Calculated properties

- Co$_2$NiSi$_2$V in Pmn2$_1$, orthorhombic: MACE-MPA-0 (machine-learned potential) bulk modulus 195 GPa
- Al$_2$NP(11-20) slab in P3m1, trigonal, 7.0 Å film: GGA-PBEsol electron affinity 3.87 eV
- δ-HfN: GGA-PBEsol lattice constant a 4.497 Å, density 14.06 g/cm³, mean distance to the nearest neighbour 2.248 Å, mean distance from Hf to its 6 nearest neighbours 2.248 Å [measured: a = 4.52 Å (fcc), density 14 g/cm³ (theoretical density)]
- BP in P-6m2, hexagonal, $\mathrm{B_{P}}^{0}$ center (site 2 of 2), 36-atom cell: GGA-PBE (remark: doubtful) net spin moment of the cell 0.148 μB, largest spin moment on one atom 0.015 μB
- LiAg3 in P63/mmc, (0001) surface, 11.7 Å film: GGA-PBEsol mean distance to the nearest neighbour 2.791 Å, distance between the film's outermost nuclei 9.516 Å, shortest distance between two atoms 2.777 Å
- β′-AgZn in Pm-3m: r²SCAN volume 15.5 Å³ per atom [measured: volume 15.72 Å³/atom (diffraction)]
- AlN$_2$Sc(11-20) slab in P3m1, trigonal, 5.0 Å film: HSE ionization potential 4.93 eV
- zinc-blende GaN(110) slab in F-43m, cubic, 6.4 Å film: PW91 (remark: doubtful: it includes the strain energy of another functional's geometry) surface energy 1.83 J/m²
- Pd2Si in P-62m, (10-10) surface, 22.4 Å film: GGA-PBE work function 4.57 eV [measured: Pd2Si (P-62m): work function 5.1 eV]
- D023 Al$_3$Hf(100) slab, 8.0 Å film: GGA-PBE surface energy 1.69 J/m²
- Cl$_5$K$_4$Na(100) slab in C2/m, monoclinic, 6.4 Å film: LDA surface energy 0.62 J/m²
- Hg$_3$S$_2$Te(11-20) slab in P3m1, trigonal, 6.6 Å film: HSE ionization potential 5.81 eV
- AsIn$_3$P$_2$(110) slab in P4mm, tetragonal, 11.3 Å film: GGA-PBE work function 4.24 eV
- L12 FeNi$_3$, $\mathrm{Cu_{Fe}}$ center, 1 in 8: RPBE density of states within about 0.4 eV of the Fermi level 0.813 states/eV per atom, spin polarisation near the Fermi level -57.89 %, largest spin moment on one atom 2.983 μB
- MoSi$_4$W in Cmmm, orthorhombic: GGA-PBE lattice constant a 4.561 Å, lattice constant b 7.878 Å, lattice constant c 4.563 Å, density 7.943 g/cm³, mean distance to the nearest neighbour 2.611 Å, shortest distance between two atoms 2.601 Å
- InNiTh in P-62m, hexagonal: PET-OMat-S (machine-learned potential) volume 21.7 Å³ per atom
- Ni$_5$Pt$_3$Si$_8$ in Pm, monoclinic, $\mathrm{Mn_{Ni}}$ center (site 5 of 5), 1 in 10: GGA-PBE lattice constant a 5.320 Å, lattice constant b 3.452 Å, lattice constant c 11.71 Å, mean distance from the doped site to its 10 nearest neighbours 2.545 Å, change in volume per atom -0.144 %
- Ge$_2$Pd$_2$Sr in I4/mmm, tetragonal, $\mathrm{V_{Pd}}^{0}$ center, 25-atom cell: LAK density of states within about 0.4 eV of the Fermi level 0.520 states/eV per atom
- Se$_2$Zr in Pca2$_1$, orthorhombic: GGA-PBE (remark: doubtful: it includes the strain energy of another functional's geometry) formation energy -1.21 eV per atom
- GdPt$_3$, (111) film, about 9 Å thick, with Sc for the outermost Gd: GGA-PBEsol mean distance to the nearest neighbour 2.788 Å, height between the outermost atoms 6.889 Å, distance from a replaced site to the nearest atom of the rest of the film 2.764 Å
- Cd$_2$F$_9$K$_3$Mg in P-3m1, trigonal: r²SCAN volume 15.3 Å³ per atom
- MoN$_2$Ti in P-3m1, trigonal: PET-OMat-S (machine-learned potential) volume 9.9 Å³ per atom
- Ge$_4$MnNb in C2/m, monoclinic: MACE-MPA-0 (machine-learned potential) (remark: without LO-TO splitting) highest zone-center phonon frequency 212 cm⁻¹
- CHfN$_2$Ti$_2$ in I4mm, tetragonal, $\mathrm{Ti_{Hf}}^{0}$ center, 30-atom cell, from the pure elements: PET-OMat-S (machine-learned potential) formation energy 0.20 eV